1. Ta2Se5 in C2/m, No. 12: PBE V/N 36 Å³/atom
2. L10 iron platinum in P4/mmm, No. 123: PBEsol net magnetic moment μ 1.6 μB/atom; vs experiment: net moment = 1.7 μB/atom
3. Li2Si2O5 in Ccc2: PBEsol maximum distance from Si to its first-shell neighbors 1.666 Å
4. ReB4 in Immm, +2.25% biaxial strain in the (010) plane, other dimensions held: PBE DOS near E_F (about ±0.2 eV) 0.223 states/eV per atom, strain energy per atom 19.59 meV/atom, average in-plane normal stress (+ tensile, − compressive) 16.49 GPa
5. TaMo in Cmmm: PBE lowest optical phonon frequency at Γ (imaginary shown as negative) 166.8 cm⁻¹
6. RbKPtI6 in F-43m, No. 216, +1.5% strain along [111], no Poisson relaxation: PBEsol nearest-neighbor distance averaged over all atoms 2.949 Å, minimum first-shell distance around K 3.927 Å, maximum distance from K to its first-shell neighbors 3.980 Å
7. YCu2InO4 in C2/m, No. 12: PBE+U V/N 15 Å³/atom
8. MgSnS2 in P4/mmm, No. 123, in the unit cell of MgPbS2: PBE DOS near E_F (about ±0.2 eV) 0.052 states/eV per atom
9. Bi2SeTe2, 2D slab: PBEsol calculated lowest direct band-gap energy E_dir 1.187 eV
10. rock-salt ScN in Fm-3m: RPBE+SOC longitudinal sound speed in the polycrystalline material 9.607 km/s, polycrystalline transverse sound velocity 5.955 km/s, Debye temperature derived from elastic moduli 860.2 K; vs experiment: Debye temperature = 721 K
11. InGaN2 in Pmn21, +2% biaxial strain in the (001) plane: PBE lattice parameter a 3.454 Å, lattice constant b 6.064 Å, length of lattice vector c 5.411 Å, density 6.228 g/cc, nearest-neighbor distance averaged over all atoms 2.031 Å, minimum first-shell distance around Ga 1.974 Å
12. YScInN3 in I4mm, No. 107: MACE-MPA-0 (machine-learned potential) bulk modulus B 145 GPa
13. Fe2CoPt3Ni2 in Pmm2, No. 25, +6.75% shear deformation between [001] and [010]: LDA net magnetic moment μ 1.3 μB/atom
14. YFe5 in P6/mmm, No. 191, biaxially strained by -1% in the (0001) plane: SevenNet-0 (machine-learned potential) V/N 14 Å³/atom; vs experiment: unstrained YFe5 (P6/mmm): volume = 13.90 Å³/atom (diffraction)
15. Ta3VO10 in Amm2, No. 38: PBEsol (remark: doubtful: the cell's symmetry or starting geometry may have kept it from a lower structure) nearest-neighbor distance averaged over all atoms 1.823 Å, minimum first-shell distance around O 1.728 Å
16. HfTa2N3 in P-3m1, No. 164: PBEsol calculated bandgap 0.0 eV
17. Mg2HfTiO6 in P4/mmm: PBEsol (remark: doubtful) hole eff. mass (directional harmonic avg.) 1.595 m_0
18. Zr4Al3 in P6/mmm, No. 191, biaxially strained by -2.4% in the (0001) plane: r2SCAN V/N 19 Å³/atom
19. rutile titanium dioxide in P4_2/mnm, No. 136: PBEsol relative total energy (Pnma phase taken as zero) -34.78 meV/atom
20. Zr3V2GaSn3 in P6_3/mcm, No. 193: PBE lattice parameter a 8.474 Å, length of lattice vector c 5.646 Å
21. Ga3NAs2 in P3m1, No. 156: PBE DOS near E_F (about ±0.2 eV) 0.103 states/eV per atom
22. CrFeB2 in I4_1md, No. 109, +1% axial strain in the [110] direction: PBE lattice parameter a 2.943 Å, length of lattice vector c 15.31 Å, density 6.483 g/cc, nearest-neighbor distance averaged over all atoms 1.974 Å, minimum first-shell distance around Fe 2.146 Å, maximum distance from Fe to its first-shell neighbors 2.220 Å
23. LiBaV2O6 in P4/mmm, No. 123: PBE+U net magnetic moment μ 0.1 μB/atom
24. β-copper(I) tetraiodomercurate(II): r²SCAN+D3(BJ) m_e* 0.25 m_0
25. CdZnS2 in P3m1, -4.5% biaxial strain in the (0001) plane, other dimensions held: PBE lowest optical phonon frequency at Γ (imaginary shown as negative) 23.17 cm⁻¹, ⟨ε_∞⟩ 6.119, direction-averaged n(0) 2.474
26. GeSi2N4 in P21/m, +1.5% shear strain between [010] and [100]: PET-OMat-S (machine-learned potential) strain energy per atom 0.661 meV/atom, shear stress 1.213 GPa
27. Y2AgGa in P4/mmm, No. 123, under 3 GPa: WC DOS near E_F (about ±0.2 eV) 0.645 states/eV per atom, ⟨v_F⟩ 3.482 10⁵ m/s
28. Heusler VCo2Sn: PBEsol calculated bandgap 0.0 eV
29. MnP-type iron monophosphide in Pnma, No. 62: PBEsol lattice parameter a 5.103 Å, lattice constant b 3.007 Å, length of lattice vector c 5.716 Å, density 6.575 g/cc, nearest-neighbor distance averaged over all atoms 2.207 Å, minimum first-shell distance around P 2.207 Å; vs experiment: a = 5.197, b = 3.099, c = 5.794 Å (orthorhombic MnP-type, 300 K, Pnma setting, diffraction, on the paper's own axes), density = 6.07 g/cm³ (MnP type, 298 K)
30. GaAsP2Se6 in R3: LDA m_e* 0.23 m_0
31. Zr2Ni in I4/mcm, No. 140, under 3 GPa: PBEsol change in cell volume -2.206 %
32. TaSbO5 in P2/m, No. 10, biaxially strained by +0.8% in the (001) plane: AM05 average in-plane normal stress (+ tensile, − compressive) 1.978 GPa